With r2SCAN, we obtain for NaAsF₆ (#8) (remark: without LO-TO splitting) a highest zone-center phonon of 695 cm⁻¹.
Calculations on sodium lithium aluminum fluoride (Na₂LiAlF₆) (#73) with r2SCAN+rVV10 (remark: without LO-TO splitting) yield a highest zone-center phonon of 644 cm⁻¹.
With r2SCAN, we obtain for mercury gallium fluoride (HgGaF₄) (#10) (remark: without LO-TO splitting) a highest zone-center phonon of 635 cm⁻¹.
Calculations on Ba₂ReO₅CN (#6) with r2SCAN+rVV10 (remark: without LO-TO splitting) yield a highest zone-center phonon of 2129 cm⁻¹.
Calculations on Y2Ti3MoO12 (P21) with r2SCAN (remark: without LO-TO splitting) yield a highest zone-center phonon of 885 cm⁻¹.
With r2SCAN+rVV10, we obtain for Be₂GeO₄ (#148) (remark: without LO-TO splitting) a highest zone-center phonon of 959 cm⁻¹.
With r2SCAN, we obtain for Na₄P₂O₇ (#19) (remark: without LO-TO splitting) a highest zone-center phonon of 1200 cm⁻¹.
Calculations on KNa2B3O6 (P21/c) with r2SCAN (remark: without LO-TO splitting) yield a highest zone-center phonon of 1574 cm⁻¹.
With r2SCAN+rVV10, we obtain for magnesium aluminum selenide (Mg₂Al₂Se₅) (#164) (remark: without LO-TO splitting) a highest zone-center phonon of 480 cm⁻¹.
Calculations on alpha-quartz-type AlPO₄ with r2SCAN+rVV10 (remark: without LO-TO splitting) yield a highest zone-center phonon of 1225 cm⁻¹.
With r2SCAN+rVV10, we obtain for sodium cadmium phosphide (NaCdP) (#194) (remark: without LO-TO splitting) a highest zone-center phonon of 289 cm⁻¹.
With r2SCAN+rVV10, we obtain for cesium bismuth telluride (CsBi₅Te₈) (#12) (remark: without LO-TO splitting) a highest zone-center phonon of 140 cm⁻¹.
Calculations on PbTi(BO3)2 (R-3) with HSE06 (remark: without LO-TO splitting) yield a highest zone-center phonon of 1244 cm⁻¹.
With r2SCAN+rVV10, we obtain for lutetium sulfide (Lu₂S₃) (#62) (remark: without LO-TO splitting) a highest zone-center phonon of 358 cm⁻¹. When Lu2S3 (R-3c) is measured, the highest zone-centre phonon is 312 cm⁻¹ (doped, highest Raman peak).
With r2SCAN+rVV10, we obtain for lithium fluoride (LiF₂) (#12) (remark: without LO-TO splitting) a highest zone-center phonon of 819 cm⁻¹.
Calculations on sodium lithium zinc chloride (Na₃Li₄Zn₃Cl₁₃) (#173) with PBEsol (remark: without LO-TO splitting) yield a highest zone-center phonon of 424 cm⁻¹.